Calculated properties

hybrid DFT (HSE06) run on KMgBO3 (space group #198) finished: computed energy gap = 6.23 eV
r2SCAN+U run on Cu2Fe2Ge4O13 (space group P21/m) finished: computed energy gap = 2.66 eV
hybrid DFT (HSE06) run on YPS (space group Pnma) finished: computed energy gap = 0.90 eV
hybrid DFT (HSE06) run on wurtzite CdO (space group P63mc) finished: computed energy gap = 1.10 eV; vs measured: CdO (Fm-3m): optical gap = 2.1 eV (mostly optical data, may exceed electronic gap)
an optimally tuned hybrid with spin-orbit coupling run on BiCdO2Cl (space group #11) finished: computed energy gap = 4.52 eV
hybrid DFT (HSE06) run on Ca4Zr3O10 (space group #61) finished: computed energy gap = 5.71 eV
an optimally tuned hybrid with spin-orbit coupling run on ZnIn2SnP4 (space group #121) finished: computed energy gap = 1.42 eV
DD-RSH-CAM with spin-orbit coupling run on CuMg2GaSe4 (space group I-42m) finished: computed energy gap = 2.96 eV
DFT (r2SCAN) run on Cu6Fe2SnS8 (space group #115) finished: computed energy gap = 0.27 eV
DFT (r2SCAN) run on Zr6CdTl (space group #225) finished: computed energy gap = 0.00 eV
hybrid DFT (HSE06) run on ordered Mg0.25Cd0.75Se (space group #215) finished: computed energy gap = 2.04 eV
DFT (r2SCAN) run on Y4AsSe3 (space group I4/mmm) finished: computed energy gap = 0.00 eV
hybrid DFT (HSE06) run on CaP2 (space group #98) finished: computed energy gap = 0.98 eV
r2SCAN+rVV10 run on Cu2MgSnTe4 (space group #121) finished: computed energy gap = 0.40 eV
r2SCAN+rVV10 run on trigonal Mg3Sb2 finished: computed energy gap = 0.56 eV; vs measured: band gap = 0.8 eV
r2SCAN+U+rVV10 run on Mg2MnF6 (space group P42/mnm) finished: computed energy gap = 4.20 eV
hybrid DFT (HSE06) run on BaCaMgP2 (space group #36) finished: computed energy gap = 1.42 eV
r2SCAN+rVV10 run on Fe2C (space group Pnnm) finished: computed energy gap = 0.00 eV
r2SCAN+rVV10 run on monoclinic Cu2SiS3 finished: computed energy gap = 1.65 eV; vs measured: band gap = 2.56 eV (powder)
hybrid DFT (HSE06) run on Ac3AlS6 (space group #36) finished: computed energy gap = 3.35 eV
hybrid DFT (HSE06) run on Li2MgH4 (space group #65) finished: computed energy gap = 5.04 eV
hybrid DFT (HSE06) run on BiTaO4 (space group Pnna) finished: computed energy gap = 4.44 eV; vs measured: BiTaO4 (P-1): band gap = 2.77 eV (powder, UV-visible diffuse reflectance)
DFT (r2SCAN) run on Zr4Fe4Si7 (space group I4/mmm) finished: computed energy gap = 0.00 eV
DFT (r2SCAN) run on AcIn5 (space group #123) finished: computed energy gap = 0.00 eV
hybrid DFT (HSE06) run on Sc2Zr2O7 (space group #12) finished: computed energy gap = 5.95 eV
HSEsol run on sulvanite Cu3NbSe4 (space group #215) finished: computed energy gap = 2.21 eV; vs measured: band gap = 2.14 eV (powder, optical absorption)
hybrid DFT (HSE06) run on Cu2MgSiSe2S2 (space group Pmn21) finished: computed energy gap = 2.48 eV
hybrid DFT (HSE06) run on Ca2ZnN2 (space group I4/mmm) finished: computed energy gap = 1.67 eV; vs measured: optical gap = 1.6 eV (roughly, an indirect gap, at 300 K, by diffuse reflectance, on a polycrystal)
hybrid DFT (HSE06) run on ordered Hf0.875Ti0.125O2 (space group #1) finished: computed energy gap = 4.75 eV
an optimally tuned hybrid run on Al4CO4 (space group #36) finished: computed energy gap = 6.51 eV
hybrid DFT (HSE06) run on Ca2Ga2S5 (space group #61) finished: computed energy gap = 3.67 eV
hybrid DFT (HSE06) run on Ca5V3O13 (space group #176) finished: computed energy gap = 3.42 eV